First-principles data

Crystal, Symmetry, Case, Method, Remark, Result, lab value
N, C2221, at 2 GPa, HSE06+D3, doubtful: two programs disagree under rVV10, lattice parameter a 3.724 Å; c lattice constant 6.229 Å; shortest bond length from N to its first coordination sphere 1.101 Å; largest N–ligand distance in the first coordination shell 1.101 Å; ΔV/V -21.27 %, -
Fr2LuInI6, Fm-3m, -, PBEsol, -, mh* (harmonic average over directions) 0.457 m_0; polycrystalline shear modulus in the Voigt-Reuss-Hill approximation 4.49 GPa; E_VRH 12.21 GPa; elastic stiffness coefficient c11 35.42 GPa; elastic stiffness coefficient c12 4.19 GPa, -
D019 SnFe3, "P63/mmc, No. 194", biaxially strained by +2.4% in the (0001) plane, HSE12s, "doubtful: the cells may be in different spin or electronic states, so their differences needn't come from the stated change", average volume per atom 16.1 Å³ per atom, unstrained SnFe3 (P63/mmc): volume = 13.98 Å³/atom (diffraction)
VLi2RbO4, "I-42m, No. 121", -, LDA+U, -, effective mass of electrons 3.81 m_0, -
HgMgSe2, "I-42d, No. 122", +2% axial strain in the [001] direction, HSE06, -, average volume per atom 27.9 Å³ per atom, -
Ga2In2Se3Te, "Cm, No. 8", -, SevenNet-0+D3(BJ) (machine-learned potential), -, average volume per atom 28.5 Å³ per atom, -
Al4NP2As, "P-4m2, No. 115", -, PBEsol, doubtful, "orientationally averaged electronic relative permittivity εr,∞ 9.104; directionally averaged lattice thermal conductivity κL at 300 K 19.61 W/m-K; κph(300 K) perpendicular to the c axis 23.29 W/m-K; c-axis lattice thermal conductivity at 300 K 12.26 W/m-K; mean κ_lat of the monoisotopic crystal at T = 300 K 19.61 W/m-K; direction-averaged n(0) 3.017", -
MgBePH, P3m1, -, r²SCAN, -, D_calc 2.240 g cm⁻³; average nearest-neighbor distance ⟨dNN⟩ 1.807 Å; lattice parameter a 3.575 Å; c lattice constant 4.373 Å; average of the 3 shortest interatomic distances from the Mg site 2.148 Å, -
Cu2MgAu, "P4/mmm, No. 123", -, HSE06, -, compression modulus 103 GPa, -
AlIn3N3As, "Pmm2, No. 25", -, PBEsol, -, N(E) within ~0.2 eV of EF 0.111 states/eV per atom, -
MoY6O12, "R-3, No. 148", -1.5% axial strain in the [11-20] direction, HSE06, -, computed smallest valence-to-conduction band gap at the same k-point 3.714 eV, -
Zn4S2SeTe, "I-42m, No. 121", -, Stillinger-Weber (force field), -, polycrystalline shear modulus in the Voigt-Reuss-Hill approximation 34.77 GPa; E_VRH 91.33 GPa; elastic stiffness coefficient c11 118.0 GPa; elastic stiffness coefficient c12 63.88 GPa; elastic stiffness coefficient c13 63.69 GPa; elastic stiffness coefficient c33 114.9 GPa, -
kesterite SnZnCu2S4, -, biaxially strained by +3.6% in the (001) plane, r²SCAN, -, lowest zone-center optical phonon frequency (negative if imaginary) 73.97 cm^-1, -
rock-salt ScN, "Fm-3m, No. 225", biaxially strained by -3% in the (110) plane, optB88-vdW, -, N(E) within ~0.2 eV of EF 0.026 states/eV per atom; total energy per atom referenced to zero strain 31.73 meV/atom; average in-plane stress (tensile positive) -15.50 GPa, -
NbRb2O3F, "I4mm, No. 107", -, PBEsol, doubtful: two programs disagree under PBEsol, lowest zone-center optical phonon frequency (negative if imaginary) -46.03 cm^-1, -
In2BP3, "I-4m2, No. 119", biaxially strained by -1.5% in the (001) plane, PBEsol, -, average volume per atom 19.7 Å³ per atom, -